Simulation summary

Task: estimate the r²SCAN result for L12 MnPd3 (space group Pm-3m).
Answer: mean atomic volume 15 Å3/atom
In the lab, MnPd3 (I4/mmm) shows a volume of 14.83 Å³/atom (diffraction).

Q: What does HSE give for Ga$_{2}$Ca$_{2}$O$_{5}$ (space group No. 61)?
A: The mean atomic volume is 13 Å3/atom.

Q: What does HSE give for ordered BeSiAs$_{0.5}$P$_{1.5}$ (space group No. 5)?
A: The mean atomic volume is 17 Å3/atom.

Q: What does r²SCAN give for Hf2Ni2GaSb (space group I-42d)?
A: The mean atomic volume is 18 Å3/atom.